| Crystal | Space group | Case | Method | Remark | Result | lab value |
|---|---|---|---|---|---|---|
| barium lanthanum zinc antimonide (BaLaZn2Sb2) | P-3m1 | - | DFT-PBEsol | - | wavenumber of the lowest-lying optical phonon at the Brillouin zone centre (negative if imaginary) 75.15 cm^-1; e-ph resistivity at 300 K (I ∥ ab) 81.18 uOhm cm; phonon-limited resistivity along the c axis at 300 K 102.2 uOhm cm; λ 0.613; electronic mean free path ℓ at 300 K 2.851 nm | - |
| In3GaP3As | Pm | (001)-plane biaxial strain: -1.5% | hybrid DFT (HSE06) | - | distance from In to its farthest first-shell neighbor 2.629 angstrom; relative change in the (001) interplanar spacing 1.007 % | - |
| CV2 | P-3m1 | - | hybrid DFT (HSE06) | - | DOS near E_F (about ±0.4 eV) 0.347 states/eV per atom | - |
| HfZrGe2O8 | Cm | - | DFT-PBEsol | - | low-frequency dielectric constant 13 | - |
| Li3TaTe4 | P-43m | - | CAM-B3LYP | - | calculated bandgap energy 5.1 eV | - |
| MgY2Ni2 | Immm | at 1.5 GPa | DFT-PBEsol | - | wavenumber of the lowest-lying optical phonon at the Brillouin zone centre (negative if imaginary) 130.3 cm^-1 | - |
| magnesium thallium nitride (Mg6Tl2N) | Fm-3m | - | optPBE-vdW | - | average volume per atom 20 Å^3/atom | - |
| Cs3KAu2AsP | Pm | - | DFT (r2SCAN) | - | wavenumber of the lowest-lying optical phonon at the Brillouin zone centre (negative if imaginary) 33.12 cm^-1 | - |
| cesium rubidium lithium antimonide (CsRbLiSb) | P2_1/m | - | SevenNet-0+D3(BJ) (machine-learned potential) | doubtful: it relaxed to a cell whose proportions differ from the given one's by over 8% | wavenumber of the lowest-lying optical phonon at the Brillouin zone centre (negative if imaginary) 34.79 cm^-1 | - |
| epsilon-indium monoselenide | - | P = 4 GPa | rev-vdW-DF2 | - | calculated bandgap energy 0.4 eV | InSe (P-6m2) at ambient pressure: band gap 1.31 eV (4 K, near-band-edge photoluminescence peak) |
| lithium rhodium nickel carbide (LiRh2NiC) | P4/mmm | with the lattice vectors of MgRh2NiC | hybrid DFT (HSE06) | - | wavenumber of the lowest-lying optical phonon at the Brillouin zone centre (negative if imaginary) 59.36 cm^-1 | - |
| Ge3Si2C | P3m1 | +0.5% biaxial strain in the (10-10) plane | DFT (r2SCAN) | without LO-TO splitting | maximum zone-center phonon frequency (no LO-TO splitting) 742 cm^-1 | - |
| cubic aluminum phosphide | - | (110)-plane biaxial strain: -1% | TASK | - | calculated bandgap energy 2.3 eV | unstrained AlP (zincblende, F-43m): band gap 2.45 eV (298 K, indirect) |
| HfVNi2Ge4 | P4mm | - | r2SCAN+rVV10 | doubtful: it includes the strain energy of another functional's geometry | formation energy -0.4 eV/atom | - |
| CrAl intermetallic | Pm-3m | - | DFT-PBEsol | not the ground state | magnetization M 1.3 μ_B/atom | - |
| PtSb2 | Pnnm | - | PET-OMAD-S (machine-learned potential) | - | formation energy -0.5 eV/atom | PtSb2 (Pa-3): formation enthalpy -159.6 kJ/mol (powder, high-temperature direct synthesis calorimetry) |